{"compound": "SnSc2Te4", "system": "sheet", "method": "DFT (PBEsol)", "conduction band minimum below the vacuum level [eV]": 4.59}
{"compound": "Nb2O5", "space_group": "Pmm2", "system": "biaxially strained by +0.8% in the (010) plane", "experimental value": "unstrained Nb2O5 (C2/c): volume = 11.91 Å³/atom (diffraction)", "method": "PET-OMat-S (machine-learned potential)", "volume [Å^3/atom]": 13.2}
{"compound": "Co", "space_group": "Fm-3m", "experimental value": "Co (cubic close-packed (fcc), nanocrystalline, Fm-3m): ordered moment = 1.8 μB (film, 21.6 nm, for Co, 300 K, SQUID magnetometry)", "method": "r2SCAN meta-GGA", "N(E) within ~0.2 eV of E_F [states/eV per atom]": 0.642, "average v_F [10⁵ m/s]": 5.466, "degree of spin polarisation around E_F [%]": -60.40, "highest spin moment of any atom [μ_B]": 1.958}
{"compound": "HgZn2SeTe2", "space_group": "P3m1", "system": "biaxially strained by -3.6% in the (0001) plane", "method": "DFT (PBEsol)", "volume [Å^3/atom]": 26.9}
{"compound": "TaSeS", "space_group": "P-6m2", "method": "PBE+D3(BJ)", "volume [Å^3/atom]": 20.1}
{"compound": "PbSi3C4", "space_group": "P3m1", "method": "DFT (PBE)", "m_e* [m_0]": 0.35}
{"compound": "SiGe7", "space_group": "P-43m", "system": "biaxially strained by +1% in the (110) plane", "method": "DFT (PBEsol)", "elastic strain energy [meV/atom]": 2.212, "average in-plane stress (tensile positive) [GPa]": 1.605}
{"compound": "ZnCdSn2O6", "space_group": "R3", "method": "HSE06 hybrid DFT", "calculated band gap [eV]": 2.98}
{"compound": "rock-salt CdTe", "space_group": "Fm-3m", "experimental value": "CdTe (F-43m): volume = 34.01 Å³/atom (diffraction)", "method": "r2SCAN meta-GGA", "volume [Å^3/atom]": 28.2}
{"compound": "ZrNi2", "space_group": "Fd-3m", "system": "at p = 6 GPa", "method": "r2SCAN meta-GGA", "calculated band gap [eV]": 0.00}
{"compound": "SnGeS4", "space_group": "P2/m", "system": "+6.75% shear deformation between [010] and [001]", "method": "PBE+D3(BJ)", "calculated band gap [eV]": 0.54}
{"compound": "SiO2", "space_group": "P3121", "system": "biaxially strained by +3.6% in the (0001) plane", "experimental value": "unstrained SiO2 (P3221): highest zone-centre phonon = 1157 cm⁻¹ (1.5 K, infrared reflectivity fit)", "method": "DFT (PBEsol)", "remark": "without LO-TO splitting", "highest Γ-point phonon frequency [cm⁻¹]": 1145}
{"compound": "CdHgSSe", "space_group": "P3m1", "system": "+0.8% uniaxial strain along [0001]", "method": "Stillinger-Weber (force field)", "remark": "without LO-TO splitting", "highest Γ-point phonon frequency [cm⁻¹]": 343}
{"compound": "B2NAs", "space_group": "P-4m2", "system": "biaxially strained by +1% in the (110) plane", "method": "r2SCAN meta-GGA", "remark": "without LO-TO splitting", "highest Γ-point phonon frequency [cm⁻¹]": 850}
{"compound": "B1 CdS", "experimental value": "CdS (P63mc): band gap = 2.4 eV (bulk)", "method": "PBEsol+SOC", "remark": "doubtful: the gap is so narrow that the bands may be crossed or inverted", "calculated band gap [eV]": 0.11}
{"compound": "L21 AlTaFe2", "method": "DFT (PBEsol)", "Poisson's ratio ν_H in the Hill approximation": 0.244, "aggregate compressional wave velocity V_P [km/s]": 6.423, "polycrystalline transverse sound velocity [km/s]": 3.740, "elastic Debye temperature θ_D [K]": 532.5}
{"compound": "PtNi4Zn5", "space_group": "C2/m", "system": "ε_[100] = -3%, uniaxial", "method": "PET-OMat-S (machine-learned potential)", "elastic strain energy [meV/atom]": 3.658, "applied uniaxial stress (σ > 0 for tension) [GPa]": -2.865}
{"compound": "Hg2Ga2SSe3", "system": "sheet", "method": "HSE06 hybrid DFT", "remark": "doubtful: this k-mesh is coarse for a metal", "work function Φ [eV]": 6.34}
{"compound": "MgHf2O5", "space_group": "Cmcm", "system": "in the MgTi2O5 lattice", "method": "DFT (PBE)", "m_e* [m_0]": 1.23}
{"compound": "LuVCd", "space_group": "Fmm2", "method": "SCAN", "magnetization M [μB/atom]": 0.00}
{"compound": "C16 Zr2Fe", "system": "ε_[100] = +0.5%, uniaxial", "experimental value": "unstrained Zr2Fe (I4/mcm): a = 6.369, c = 5.591 Å (powder X-ray diffraction)", "method": "r2SCAN meta-GGA", "unit-cell edge length c [Å]": 5.745, "volumetric mass density [g/cm^3]": 7.098, "avg. NN distance r_NN [Å]": 2.692, "shortest center-to-vertex distance in the Zr coordination polyhedron [Å]": 2.692, "largest Zr–ligand distance in the first coordination shell [Å]": 2.706, "⟨ε_⊥⟩ [%]": -0.206}
{"compound": "Zr2WTiSe8", "system": "sheet", "method": "DFT (PBE)", "remark": "doubtful: the average over energy may be far from the value at the Fermi level itself, and can even change the other way", "N(E) within ~0.2 eV of E_F [states/eV per atom]": 0.519}
{"compound": "Bi2RuFeO6", "space_group": "R3", "system": "biaxially strained by +3% in the (0001) plane", "method": "DFT (PBEsol)", "volume [Å^3/atom]": 12.2}
{"compound": "Ta2Nb4C3", "space_group": "P-3m1", "system": "ε = +1.5% along [1-100], all other strain components zero", "method": "DFT (PBE)", "elastic strain energy [meV/atom]": 4.137, "applied uniaxial stress (σ > 0 for tension) [GPa]": 6.179}